| formula | space group | system | functional | remark | result | lab value |
|---|---|---|---|---|---|---|
| Mg6S5Se | P3m1, No. 156 | - | PBEsol | - | lattice constant a 4.037 Å; lattice constant c 19.65 Å; density 2.306 g/cm³; mean distance to the nearest neighbour 2.454 Å; shortest distance from Se to its first shell of neighbours 2.523 Å; longest distance from Se to its first shell of neighbours 2.573 Å | - |
| La2TiCoO6 | Fm-3m, No. 225 | - | r2SCAN | doubtful: it includes the strain energy of another functional's geometry | formation energy -3.1 eV per atom | - |
| LiSi2N3 | Cmc21 | - | PBEsol | - | static dielectric constant 9 | - |
| Ga2TeSe | - | 2D sheet, uniaxially strained by +2% along a shortest lattice vector, transverse dimensions unchanged | PBE | doubtful | electron affinity 4.5 eV | - |
| Zn2GaAl3O8 | Cm, No. 8 | under biaxial strain of -4.5% in the (010) plane, other dimensions fixed | LDA | - | mean distance to the nearest neighbour 1.820 Å; shortest distance from Ga to its first shell of neighbours 1.761 Å; longest distance from Ga to its first shell of neighbours 1.930 Å | - |
| Bi2Te3 (bismuth telluride) | R-3m, No. 166 | -1.5% biaxial strain parallel to (0001) | HSE06@PBE | - | theoretical band gap 0.6 eV | unstrained Bi2Te3 (R-3m): band gap = 0.13 eV (298 K) |
| Sr2TiMnO6 | P4/mmm | -1% uniaxial strain along [100] | PET-OMat-S (machine-learned potential) | not the ground state | energy relative to the unstrained cell 0.896 meV/atom; uniaxial stress, positive in tension -2.436 GPa | - |
| RbLaS2 | R-3m | +2.4% biaxial strain in the (10-10) plane, other dimensions held | PBEsol | - | static dielectric constant 14 | - |
| Cd5ZnS5Se | P2, No. 3 | -3% strain applied along the [001] axis | r2SCAN | - | longest distance from Zn to its first shell of neighbours 2.361 Å; mean transverse strain 1.252 % | - |
| L10-ordered iron platinum | - | +0.5% biaxial strain parallel to (001) | PBE | - | magnetic moment 1.7 μB per atom | unstrained FePt (P4/mmm): net moment = 1.7 μB/atom |
| Na2PtH4 | I4/mmm | - | PBEsol | - | volume 13 Å³ per atom | volume = 13.49 Å³/atom (diffraction) |
| MgSn5O6 | Cm | - | r2SCAN+D3(BJ) | - | shortest distance from O to its first shell of neighbours 1.988 Å; longest distance from O to its first shell of neighbours 2.241 Å | - |
| Ge3Si | R3m, No. 160 | -2.25% biaxial strain parallel to (0001) | LDA | - | energy relative to the unstrained cell 13.86 meV/atom; mean in-plane stress, positive in tension -4.691 GPa | - |
| CsNaCl2 | Cmcm, No. 63 | - | SCAN | doubtful: it includes the strain energy of another functional's geometry | formation energy -2.2 eV per atom | - |
| CuGaO2 (copper gallium oxide) | P4mm, No. 99 | - | r2SCAN | - | density of states within about 0.2 eV of the Fermi level 0.350 states/eV per atom; mean Fermi velocity 5.203 10⁵ m/s | - |
| PbAs2S2Te2 | R-3m, No. 166 | - | r2SCAN+rVV10 | - | volume 26 Å³ per atom | - |
| AlB2-type MgB2 | P6/mmm | - | PBE | - | density of states within about 0.2 eV of the Fermi level 0.235 states/eV per atom; mean Fermi velocity 8.315 10⁵ m/s; shear modulus (Hill average) 116.6 GPa; Young's modulus (Hill average) 276.9 GPa; elastic constant C11 422.8 GPa; elastic constant C12 55.05 GPa | shear modulus = 115.6 GPa (polycrystal, 295 K, resonant ultrasound spectroscopy), Young's modulus = 273.5 GPa (ceramic, resonant ultrasound spectroscopy) |
| Cs2SnCdI6 | P4/m | on the lattice of Cs2SnGeI6 | HSE06@PBE | - | theoretical smallest direct gap 2.054 eV | - |
| MgCd3Zn4O8 | P3m1 | +0.75% biaxial strain in the (0001) plane | PBE | - | strain normal to the (0001) plane -0.672 % | - |
| NaSb | P21/c, No. 14 | under biaxial strain of -2.4% in the (100) plane, other dimensions fixed | r2SCAN+rVV10 | - | electron effective mass 0.28 electron masses | - |
| AgLiNb2O6 | R3, No. 146 | at the lattice parameters of NaLiNb2O6 | WC | - | electron effective mass 1.27 electron masses | - |
| PbSi4Ge5 | Imm2, No. 44 | - | PBEsol | - | formation energy 0.1 eV per atom | - |
| Ga3PAs2 | Cm, No. 8 | Cm ordered phase | GW (G0W0 from PBE) | - | theoretical band gap 1.7 eV | - |
| SrGaGeH | P3m1, No. 156 | +1% biaxial strain parallel to (10-10) | r2SCAN | - | volume 20 Å³ per atom | - |